DFT results

CuSe (space group F4̄3m) / SevenNet-0 (machine-learned potential) / polycrystalline longitudinal sound velocity 4.001 km/s / speed of sound (shear waves, polycrystal) 1.597 km/s / Debye temperature from elastic constants 195.7 K
B2 AlCo (space group Pm-3m) / PBE / polycrystalline longitudinal sound velocity 7.280 km/s / speed of sound (shear waves, polycrystal) 4.222 km/s / Debye temperature from elastic constants 616.5 K [measured: Debye temperature 630 K (calorimetric, adiabatic low-temperature calorimetry)]
rock-salt InN (space group Fm-3m) / optB88-vdW / polycrystalline longitudinal sound velocity 5.935 km/s / speed of sound (shear waves, polycrystal) 3.446 km/s / Debye temperature from elastic constants 481.2 K [measured: InN (P63mc): Debye temperature 660 K (298 K)]
wurtzite SiGe (space group P6₃mc) / PBE / polycrystalline longitudinal sound velocity 6.255 km/s / speed of sound (shear waves, polycrystal) 3.813 km/s / Debye temperature from elastic constants 447.0 K
CuNi2O4 (space group Fd-3m) / MACE-MPA-0 (machine-learned potential) / polycrystalline longitudinal sound velocity 5.829 km/s / speed of sound (shear waves, polycrystal) 2.717 km/s / Debye temperature from elastic constants 421.7 K
AlCo₂Ru (space group Fm3̄m) / PBEsol / polycrystalline longitudinal sound velocity 6.239 km/s / speed of sound (shear waves, polycrystal) 3.172 km/s / Debye temperature from elastic constants 462.0 K
ScInCs₂H₆ (space group Fm3̄m) / MACE-MPA-0 (machine-learned potential) / polycrystalline longitudinal sound velocity 3.737 km/s / speed of sound (shear waves, polycrystal) 2.277 km/s / Debye temperature from elastic constants 279.6 K
VFeIrGe (space group F-43m) / SevenNet-l3i5 (machine-learned potential) (remark: not the ground state) / polycrystalline longitudinal sound velocity 4.749 km/s / speed of sound (shear waves, polycrystal) 2.055 km/s / Debye temperature from elastic constants 292.2 K